crystal; symmetry; system; method; result; lab value
BaN4; Pnma; wavelength: 532, thickness: 10; r2SCAN; "532 nm reflectivity 49 %; localized surface plasmon resonance quality factor −ε_1/ε_2 at 532 nm 1.07; CIELAB lightness 78; a* (+ red, − green) -1; CIELAB b* 29; CIE 1976 a,b chroma 29"; -
TlSbTe2; R-3m; -; r2SCAN; formation enthalpy -0.3 eV/atom; -
Zn3BeS4; R3m; -; HSE06; computed E_g^dir 3.83 eV; -
Y2W3O12; P-1; compare: structure; RPBE against the same structure relaxed again; relative energy ΔE_RPBE with respect to the trial's reported lower-energy structure -35 meV atom⁻¹; -
HoHCl2; P63/mmc; -; r²SCAN+rVV10; "crystal density 5.16 g/cc; energy relative to competing phases -48 meV atom⁻¹"; -
NaLi3Cu2Sn2; P-4m2; -; r2SCAN; "lowest zone-centre optical mode frequency 72 1/cm; maximum zone-center phonon frequency without the nonanalytic correction 368 1/cm"; -
Ca2SmTaO6; P2_1; -; r2SCAN; "shear modulus G 69 GPa; modulus of elasticity 178 GPa"; -
gamma-TiCu; -; -; r2SCAN; "shear modulus G 67 GPa; modulus of elasticity 174 GPa"; TiCu (amorphous): Young's modulus 96.7 GPa (293 K)
Sc4Mo5C9; P6_3/mmc; -; r2SCAN; V/N 11 Å^3/atom; -
HfTaZnGa4Ge; P2; spin-orbit: if heavy; Ziman's formula (on r²SCAN's electron-phonon coupling, with PBEsol's spin-orbit correction); d ln ρ_e-ph/dT at T = 300 K (r2SCAN, SOC-corrected where applicable) 0.359 % per K; -
MgIn2SnN4; Pmn2_1; -; r2SCAN; "crystal density 6.03 g/cc; energy relative to competing phases 2 meV atom⁻¹; cohesive energy 3.91 eV/atom"; -
AlGe2S4; Fd-3m; -; r²SCAN+rVV10; "transport spin polarization (negative if minority spins dominate) 0.00 %; v_F (rms) 2.94 10⁵ m/s; lowest Drude plasma frequency in any crystal direction 2.57 eV; ρλ figure of merit 24.9 10⁻¹⁶ Ω m²; ρ_0λ along the optimal transport axis 24.9 10⁻¹⁶ Ω m²; resistivity–mean free path product along the least favorable axis 24.9 10⁻¹⁶ Ω m²"; -
BaIn2O4; P2_1/c; -; r²SCAN+rVV10 with independent particles and HSE06's gap, at 589 nm; "Δn at 589 nm (for hν < direct E_g) 0.016; sub-direct-gap refractive index n(589 nm) 2.07"; -
Cu2TiO4; C2/m; -; r2SCAN; V/N 11 Å^3/atom; -
Mg4HfW2O12; R-3; (0001)-oriented surface; r2SCAN; ionization energy 8.2 eV; -
CdNiPt2O6; Cmmm; -; r²SCAN+U; "crystal density 9.76 g/cc; energy relative to competing phases 35 meV atom⁻¹"; -
RuInGa2; P4_2/mnm; -; r²SCAN+rVV10; "shear modulus G 64 GPa; modulus of elasticity 161 GPa"; -
Na2BaO; P4/nmm; spin-orbit: if heavy; phonons alone in r²SCAN, at 300 K; "resistivity due to phonon scattering at 300 K, calculated with the r2SCAN functional and any correction for spin-orbit interaction 10.08 μΩ cm; electron λ_mfp (300 K, r2SCAN, any SOC correction applied) 27.3 nm"; -
rock-salt ZnO; -; -; r2SCAN; bulk modulus B 193 GPa; bulk modulus 202.5 GPa (powder, 300 K, high-pressure X-ray diffraction)
AlIrO3; P63/mmc; (0001) surface; r2SCAN; ionization energy 5.4 eV; -
ZrNb2; P-3m1; spin-orbit: if heavy; linear response in r²SCAN; EPC constant λ 1.68; -
Li2MgSiO4; I-4; -; HSE06; computed bandgap energy 6.8 eV; -
TiWIr2Pt2Zn2; P-4m2; (102)-oriented surface; r2SCAN; surface formation energy 2.2 J/m2; -
Ga3OCl4; P-1; (210) surface; r²SCAN+rVV10; surface formation energy 0.2 J/m2; -